Simulation summary

When tetragonal HgI in I4/mmm, no. 139 (at 1 GPa) is calculated with BEEF-vdW, the atomic volume is 37.8 Å3/atom. In the lab, HgI (I4/mmm) at ambient pressure shows a volume of 35.39 Å³/atom (diffraction).